DFT results

GGA-PBEsol gives purple gold (AuAl2) (remark: without LO-TO splitting) a highest phonon wavenumber at q = 0 (without LO–TO splitting) of 266 cm⁻¹. r²SCAN gives ilmenite-type MnSnO3 a ΔHf of -1.9 eV per atom. GGA-PBEsol predicts that KH2PO3Se (Cm) has a ΔHf of -1.5 eV per atom. LDA predicts that MnAuNiIn (P42/mmc, #131) (remark: doubtful: it includes the strain energy of another functional's geometry) has a total-energy difference E − E(ordered F-43m) of 31.31 meV/atom. GGA-PBEsol predicts that ZnMn2Se4 (Fd-3m) has a net magnetic moment μ of 1.1 μB/atom. PET-MAD-S 1.6 (machine-learned potential) gives ordered BaZr0.5Ti0.5O3 (P4/mmm, #123) ((110) plane strained biaxially by +2%) a volume per atom of 14 A^3/atom. PET-OMat-S (machine-learned potential) predicts that HfRhGe (P-62m) (at 2 GPa) has a volume per atom of 16 A^3/atom. HSE06@PBE gives BaFI (F-43m, #216) (at 4 GPa) a computed Eg of 6.5 eV. GGA-PBE gives ZnTlInO4 (R3m) (remark: without LO-TO splitting) a highest phonon wavenumber at q = 0 (without LO–TO splitting) of 550 cm⁻¹. GGA-PBE predicts that NbCu (R-3m) has a ρ_calc of 8.379 g cm⁻³, a nearest-neighbor distance averaged over all atoms of 2.756 Å, a length of lattice vector a of 2.756 Å, a unit-cell edge length c of 14.14 Å and a ⟨d⟩ from the Nb site to its 12 NNs of 2.800 Å. LDA gives ordered In0.5Ga0.5S (I222, #23) a volume per atom of 21 A^3/atom. LDA predicts that Al2Se3 (P-3m1) (remark: doubtful: the gap is so narrow that the bands may be inverted) has a mh* (harmonic average over directions) of 0.356 m_0. r²SCAN predicts that ordered Hf0.5Zr0.5O2 (P21/m, #11) has a computed Eg of 4.8 eV. rigid-ion Morse (force field) predicts that tetragonal BaTiO3 (ε_[001] = +0.5%, uniaxial) (remark: doubtful) has an E_strained − E_unstrained of 0.130 meV/atom and a uniaxial stress (+ tensile, − compressive) of 0.647 GPa. PET-MAD-S 1.6 (machine-learned potential) predicts that Y5InN6 (P2/m, #10) has a wavenumber of the lowest-lying optical phonon at the Brillouin zone centre (negative if imaginary) of 87.07 cm⁻¹. MACE-MPA-0 (machine-learned potential) predicts that Ge5Si9 (C2, #5) ((001) plane strained biaxially by -0.8%) has an E_strained − E_unstrained of 1.229 meV/atom and a direction-averaged in-plane stress σip (positive for tension) of -1.161 GPa. GFN1-xTB (tight binding) gives ordered In0.5Ga1.5O3 (Cm, #8) a volume per atom of 13 A^3/atom. r2SCAN+rVV10 predicts that WSTe (P-6m2) has a volume per atom of 22 A^3/atom. PET-OMAD-S (machine-learned potential) predicts that rock-salt ZrN (Fm-3m) (+3% biaxial strain in the (001) plane, other dimensions held) has a wavenumber of the lowest-lying optical phonon at the Brillouin zone centre (negative if imaginary) of 425.2 cm⁻¹. HSE03 predicts that BaPbTi2O6 (Amm2, #38) ((001) plane strained biaxially by +0.75%) has a computed Eg of 3.3 eV. optB88-vdW predicts that InAlS3 (Cm, #8) has an average electron effective mass of 0.40 m_0. LDA gives rock-salt ScSb (ε_[001] = -1%, uniaxial) a computed Eg of 0.0 eV. WC gives Li2RhScO4 (P-3m1, #164) (lattice parameters set to Li2RhAlO4 values) a computed Eg of 1.3 eV. LDA predicts that α-SnS (Pnma, #62) has a volume per atom of 23 A^3/atom. Experiment gives it a volume of 24.31 Å³/atom (diffraction). B3PW91 predicts that Cd4Se3Te (P3m1) has a computed smallest direct gap of 1.139 eV. MACE-MPA-0 (machine-learned potential) predicts that NiCuAl2 (P4/mmm) (-4.5% biaxial strain in the (110) plane) has a volume per atom of 12 A^3/atom. GGA-PBE predicts that Pb3C2Ge (P3m1, #156) has a volume per atom of 24 A^3/atom. LDA predicts that LaPtSi (I41md, #109) has a density of electronic states g(E) within roughly 0.2 eV on either side of the Fermi level of 0.657 states/eV per atom. GGA-PBEsol gives K2RbSbCl6 (Fm-3m, #225) a computed Eg of 3.2 eV. WC predicts that HfZr3N4 (Pm-3m) has a ΔHf of -2.2 eV per atom. GGA-PBEsol gives YSc2In2N5 (R3m) (+1.5% uniaxial strain along [11-20]) a volume per atom of 12 A^3/atom. PET-MAD-S 1.6 (machine-learned potential) gives ordered InP0.5As0.5 (R3m, #160) (remark: without LO-TO splitting) a highest phonon wavenumber at q = 0 (without LO–TO splitting) of 298 cm⁻¹.